[r2SCAN meta-GGA] LuYCo4 (space group Immm), (001) surface: surface energy σ = 1.89 J/m²
[an independent-particle absorption spectrum (r²SCAN, shifted to HSE06's gap)] K2TeSe (space group Pnma): calculated absorption onset relative to the band gap = 0.70 eV, Δn(589 nm) = 1.296, n(589 nm) = 2.72
[r2SCAN meta-GGA] delafossite AgCrO2 (space group R-3m): volume = 11.9 A^3/atom [expt.: volume = 11.90 Å³/atom (diffraction)]
[r²SCAN+rVV10] Fe(OH)F (space group R3m) (remark: the magnetic order is undecided): magnetization M = 0.00 μB per atom
[r²SCAN+U] CaV2O4 (space group P-1): density ρ = 4.10 g/cm^3, formation energy with respect to competing phases = 31 meV per atom
[r2SCAN meta-GGA] CaIn4Pb5 (space group P4/mmm), (100) surface: surface energy σ = 0.42 J/m²
[r2SCAN meta-GGA] ZrW2N4 (space group Cc), (100) surface (remark: may be polar): surface energy σ = 2.57 J/m²
[a thermal average over PBEsol's bands (fitted to HSE06's, with spin-orbit coupling)] BeSnP2 (space group I-42d), carriers: electrons: electron conductivity effective mass (HSE06) = 0.342 mₑ
[r2SCAN meta-GGA] HgTiS2 (space group P63/mmc), (0001) surface (remark: perhaps lowered by a distortion): surface energy σ = 0.18 J/m²
[r²SCAN, intrinsic part, bands filled at 300 K] Nb3Re (space group Pm-3n): r2SCAN SHC = -312 ħ/e S/cm, r2SCAN spin Hall conductivity with spin polarization parallel to the spin current = 0 ħ/e S/cm
[r²SCAN+U] MgNiPt2O6 (space group R3): calculated bandgap energy = 1.42 eV
[r²SCAN+rVV10] Sc2Cd2O (space group P4/nmm), (102) surface: surface energy σ = 1.23 J/m²
[HSE06 hybrid DFT] Be2SeS (space group P-4m2): calculated direct band gap = 3.63 eV, calculated band gap including spin-orbit coupling = 3.29 eV
[HSE06 hybrid DFT] PdSeS (space group P2_12_12_1), carriers: electrons: min[E_CB2(k) − E_CB1(k)] for k near the CBM (HSE06, up to 5 eV) = 0.04 eV, limited electron density-of-states effective mass (HSE06) = 1.09 mₑ
[r2SCAN meta-GGA] TiAuIn (space group F-43m), temperature: 300: r2SCAN BTE lattice thermal conductivity along c at 300 K = 13.18 W m⁻¹ K⁻¹
[DD-r²SCANH with spin-orbit coupling] Zn(OH)2·H2O (space group P1): excess of the smallest direct bandgap over the fundamental bandgap at the DD-r2SCANH level = 0.01 eV
[Boltzmann equation in PET-MAD, on a structure that the potential relaxed and DFT didn't] CuZnAuSiTe4 (space group I-4), temperature: 300: Tr(κ_L)/3 at 300 K (BTE, ML interatomic potential) = 1.00 W m⁻¹ K⁻¹, largest principal value of the lattice thermal conductivity tensor at 300 K (machine learning interatomic potential, phonon BTE) = 1.10 W m⁻¹ K⁻¹, lowest directional lattice thermal conductivity at 300 K from the Boltzmann transport equation with a machine-learning interatomic potential = 0.81 W m⁻¹ K⁻¹, max-to-min anisotropy ratio of the phonon thermal conductivity at 300 K from BTE calculations with a machine-learned force field = 1.35, average isotopically pure lattice thermal conductivity at 300 K (BTE, machine-learning potential) = 1.01 W m⁻¹ K⁻¹, MLIP-BTE average phonon linewidth normalized by frequency at 300 K = 5.14 %
[r2SCAN meta-GGA] AlIr2O6 (space group Pbcn): maximum on-site magnetic moment = 0.33 μ_B, saturation magnetic polarisation J_s = 0.11 T, absolute spin polarisation at the Fermi level = 19 %, energy of the lowest non-ferromagnetic order relative to the ferromagnetic state = 5 meV per magnetic atom
[r2SCAN meta-GGA] cubic Y2O3: volume = 14.9 A^3/atom [expt.: volume = 14.87 Å³/atom (diffraction)]
[r2SCAN meta-GGA] Ge31Si (space group P3m1): volume = 22.7 A^3/atom
[r²SCAN+U] NiAu2O4 (space group I4/mmm): density ρ = 8.44 g/cm^3, formation energy with respect to competing phases = 148 meV per atom
[DD-RSH-CAM with spin-orbit coupling] CdSiP2 (space group I-42d): calculated bandgap energy = 2.05 eV [expt.: band gap = 2.2 eV]
[r2SCAN meta-GGA] SrAlSn (space group P6_3/mmc): E_f = -0.53 eV per atom
[DFT (PBEsol)] Y2InThN2 (space group P6_3/mmc), (10-10) surface: work function φ = 2.95 eV
[rev-vdW-DF2] TaPo2Te3 (space group Cmcm): volume = 31.7 A^3/atom
[r²SCAN+rVV10] Na2InAlGe4 (space group Cc): B_0 = 53 GPa
[r²SCAN+rVV10] PdO2 (space group Pnnm), (110) surface: work function φ = 7.54 eV
[r2SCAN meta-GGA] ZnSnO2 (space group C2/m): modulus of rigidity (G) = 16 GPa, elastic modulus (E) = 43 GPa
[HSE06 hybrid DFT] type-a KCuF3: calculated direct band gap = 4.60 eV, density ρ = 3.83 g/cm^3
[a fit to the RPA's screening (on r²SCAN's bands)] Hf2O3Se (space group P21): screening wavenumber = 1.39 Å⁻¹
[r²SCAN+rVV10] Be2PN3 (space group Cmc2_1): E_f = -1.23 eV per atom
[MPB, on r²SCAN+rVV10 with the gap of HSE06] Hg3Mo8Se16 (space group R-3m): minimum center-to-center spacing of two waveguides at a wavelength of 1550 nm = 868 nm